Computed values

* rhombohedral C3I3N3 (R-3c), at 3 GPa: r2SCAN+D3(BJ) volume 18.9 Å³/atom
* monoclinic Al2S3 (Cm): HSE06 hybrid DFT density 2.061 g/cm³, mean distance to the nearest neighbour 2.212 Å, lattice constant a 16.21 Å, lattice constant b 3.664 Å, lattice constant c 8.992 Å, β of the conventional cell 115.0 °; vs observed: Al2S3 (wurtzite, P63mc): density = 2.55 g/cm³
* monoclinic NbTe2, -1% biaxial strain in the (100) plane: r2SCAN meta-GGA (remark: doubtful) lattice constant a 15.16 Å; vs observed: NbTe2 (C2/m): a = 19.39, b = 3.64, c = 9.38 Å (powder, X-ray diffraction, on the paper's own axes)
* Ca3NiMnO6 (R-3c), -3.6% biaxial strain in the (11-20) plane, other dimensions held: HSE06 hybrid DFT (remark: not the ground state) onset of strong absorption (10 per μm) 4.938 eV, reflectance at 589 nm 12.42 %, refractive index at 589 nm 2.088, extinction coefficient at 589 nm 0.000, refractive index at 193 nm 2.138, extinction coefficient at 193 nm 0.866